ilmenite-type MnGeO3 (R-3) was studied in GGA-PBEsol, where its largest spin moment on one atom equals 4.377 μB. Experiment gives it an ordered moment of 4.6 μB (for Mn, 4.2 K, time-of-flight neutron powder diffraction).